{"compound": "CrB", "space_group": "Cmcm", "method": "DFT-r2SCAN", "electronic DOS in a window of about ±0.2 eV centered on the Fermi energy [states/eV per atom]": 0.605, "average vF [10⁵ m/s]": 3.622}
{"compound": "Cu3AsSe4", "space_group": "I-42m", "system": "+3% shear strain between [110] and [001]", "method": "DFT-PBEsol", "electronic DOS in a window of about ±0.2 eV centered on the Fermi energy [states/eV per atom]": 0.340, "strain energy [meV/atom]": 2.001, "shear stress component [GPa]": 0.998}
{"compound": "Nb6WPt", "space_group": "I4/mmm", "method": "r2SCAN+D3(BJ)+SOC", "electronic DOS in a window of about ±0.2 eV centered on the Fermi energy [states/eV per atom]": 0.718}
{"compound": "MoTi2Nb2Ta", "space_group": "No. 65", "method": "DFT-HSE06", "electronic DOS in a window of about ±0.2 eV centered on the Fermi energy [states/eV per atom]": 1.150}
{"compound": "MoNbTi2N2", "space_group": "No. 44", "system": "on the lattice of Ti2VMoN2", "method": "HISS", "electronic DOS in a window of about ±0.2 eV centered on the Fermi energy [states/eV per atom]": 0.317}
{"compound": "Ga4Co3V", "space_group": "No. 123", "method": "DFT (LDA)", "electronic DOS in a window of about ±0.2 eV centered on the Fermi energy [states/eV per atom]": 0.610}
{"compound": "AgAuPd", "space_group": "No. 107", "method": "LAK", "electronic DOS in a window of about ±0.2 eV centered on the Fermi energy [states/eV per atom]": 0.356, "average vF [10⁵ m/s]": 7.848}
{"compound": "InSrK2", "space_group": "No. 123", "method": "mBEEF", "electronic DOS in a window of about ±0.2 eV centered on the Fermi energy [states/eV per atom]": 1.056}
{"compound": "NbHf3CN3", "space_group": "No. 221", "method": "SOGGA", "electronic DOS in a window of about ±0.2 eV centered on the Fermi energy [states/eV per atom]": 0.317}
{"compound": "NiPt2Si6", "space_group": "No. 164", "method": "DFT-PBEsol", "electronic DOS in a window of about ±0.2 eV centered on the Fermi energy [states/eV per atom]": 0.296}
{"compound": "AgNi5", "space_group": "No. 123", "method": "DFT-r2SCAN", "electronic DOS in a window of about ±0.2 eV centered on the Fermi energy [states/eV per atom]": 1.122, "degree of spin polarisation around EF [%]": -74.81, "highest spin magnetic moment among all atomic sites [Bohr magnetons]": 0.816}
{"compound": "Al3Ir2", "space_group": "No. 164", "method": "DFT-r2SCAN", "electronic DOS in a window of about ±0.2 eV centered on the Fermi energy [states/eV per atom]": 0.502}
{"compound": "Lu4O", "space_group": "No. 221", "method": "r2SCAN+rVV10", "electronic DOS in a window of about ±0.2 eV centered on the Fermi energy [states/eV per atom]": 1.243}
{"compound": "FePt2Hg", "space_group": "P4/mmm", "method": "DFT-HSE06", "electronic DOS in a window of about ±0.2 eV centered on the Fermi energy [states/eV per atom]": 0.265, "degree of spin polarisation around EF [%]": -35.66, "highest spin magnetic moment among all atomic sites [Bohr magnetons]": 3.713}
{"compound": "RuMoHf2", "space_group": "No. 123", "method": "DFT-r2SCAN", "electronic DOS in a window of about ±0.2 eV centered on the Fermi energy [states/eV per atom]": 0.808, "average vF [10⁵ m/s]": 5.133, "free-carrier plasma energy averaged over all directions [eV]": 6.444, "Drude ħω_p (ab-plane component) [eV]": 6.657, "Drude plasma frequency for light polarized along c [eV]": 5.995, "product of resistivity and electron mean free path, averaged over directions [10⁻¹⁶ Ω m²]": 7.592}
{"compound": "NiBi2", "space_group": "C2/m", "method": "SCAN", "electronic DOS in a window of about ±0.2 eV centered on the Fermi energy [states/eV per atom]": 0.460}
{"compound": "L12 Pt3Ti", "method": "MS-PBEl", "remark": "doubtful", "electronic DOS in a window of about ±0.2 eV centered on the Fermi energy [states/eV per atom]": 0.349}
{"compound": "AlCo2Ta", "space_group": "No. 225", "method": "DFT-r2SCAN", "electronic DOS in a window of about ±0.2 eV centered on the Fermi energy [states/eV per atom]": 0.203, "average vF [10⁵ m/s]": 5.002, "degree of spin polarisation around EF [%]": 100, "highest spin magnetic moment among all atomic sites [Bohr magnetons]": 1.169, "lab value": "ordered moment 0.75 μB (for Co)"}
{"compound": "Pd5MgTe", "space_group": "No. 123", "method": "LAK", "electronic DOS in a window of about ±0.2 eV centered on the Fermi energy [states/eV per atom]": 0.312}
{"compound": "WNi2", "space_group": "Immm", "system": "+2% biaxial strain in the (001) plane, other dimensions held", "method": "OFR2", "electronic DOS in a window of about ±0.2 eV centered on the Fermi energy [states/eV per atom]": 0.625, "average vF [10⁵ m/s]": 4.101}
{"compound": "Ti2HfC3", "space_group": "Immm", "method": "HISS", "electronic DOS in a window of about ±0.2 eV centered on the Fermi energy [states/eV per atom]": 0.085, "isotropic shear modulus μ (Hill approximation) [GPa]": 211.4, "E_VRH [GPa]": 504.1, "ν_VRH": 0.193, "aggregate compressional wave velocity VP [km s⁻¹]": 8.348, "transverse wave speed cT in a polycrystalline solid [km s⁻¹]": 5.151}
{"compound": "orthorhombic NiMo2B2", "method": "optPBE-vdW", "electronic DOS in a window of about ±0.2 eV centered on the Fermi energy [states/eV per atom]": 0.381}
{"compound": "Ta3Co", "space_group": "P4/mmm", "method": "LDA (VWN)", "electronic DOS in a window of about ±0.2 eV centered on the Fermi energy [states/eV per atom]": 0.933, "average vF [10⁵ m/s]": 3.807}
{"compound": "ZrS", "space_group": "No. 129", "system": "-1% biaxial strain in the (001) plane", "method": "DFT-PBEsol", "electronic DOS in a window of about ±0.2 eV centered on the Fermi energy [states/eV per atom]": 0.667, "average vF [10⁵ m/s]": 4.852, "strain energy [meV/atom]": 3.676, "average in-plane stress (tensile positive) [GPa]": -3.393}
{"compound": "InY2", "space_group": "No. 194", "system": "+2.4% uniaxial strain along [1-100], other dimensions held", "method": "DFT-PBEsol", "electronic DOS in a window of about ±0.2 eV centered on the Fermi energy [states/eV per atom]": 1.347, "strain energy [meV/atom]": 4.144, "axial stress under uniaxial loading (tensile positive) [GPa]": 2.063}
{"compound": "AuPdTi2La", "space_group": "No. 107", "system": "on the lattice of LaTi2PdRh", "method": "vdW-DF-cx", "electronic DOS in a window of about ±0.2 eV centered on the Fermi energy [states/eV per atom]": 1.260}
{"compound": "ordered Zr0.5Ti0.5Te2", "space_group": "No. 10", "system": "+1.2% biaxial strain in the (100) plane", "method": "LDA+SOC", "electronic DOS in a window of about ±0.2 eV centered on the Fermi energy [states/eV per atom]": 0.433}
{"compound": "Si4CGe3", "space_group": "Amm2", "method": "r2SCAN+SOC", "electronic DOS in a window of about ±0.2 eV centered on the Fermi energy [states/eV per atom]": 0.053}
{"compound": "Rh2VMg", "space_group": "No. 123", "method": "DFT-PBEsol", "electronic DOS in a window of about ±0.2 eV centered on the Fermi energy [states/eV per atom]": 0.992, "average vF [10⁵ m/s]": 3.303, "free-carrier plasma energy averaged over all directions [eV]": 5.167, "Drude ħω_p (ab-plane component) [eV]": 4.614, "Drude plasma frequency for light polarized along c [eV]": 6.126, "product of resistivity and electron mean free path, averaged over directions [10⁻¹⁶ Ω m²]": 7.399}
{"compound": "L12 Pt3In", "space_group": "Pm-3m", "method": "r2SCAN-L", "electronic DOS in a window of about ±0.2 eV centered on the Fermi energy [states/eV per atom]": 0.784, "average vF [10⁵ m/s]": 3.912}
{"compound": "PdMoZr4", "space_group": "No. 123", "method": "DFT-PBEsol", "electronic DOS in a window of about ±0.2 eV centered on the Fermi energy [states/eV per atom]": 1.167, "free-carrier plasma energy averaged over all directions [eV]": 4.628, "Drude ħω_p (ab-plane component) [eV]": 4.909, "Drude plasma frequency for light polarized along c [eV]": 4.007, "product of resistivity and electron mean free path, averaged over directions [10⁻¹⁶ Ω m²]": 8.845, "ρλ figure of merit for basal-plane transport [10⁻¹⁶ Ω m²]": 7.651}
{"compound": "AgW5", "space_group": "No. 65", "method": "optB88-vdW", "electronic DOS in a window of about ±0.2 eV centered on the Fermi energy [states/eV per atom]": 0.906}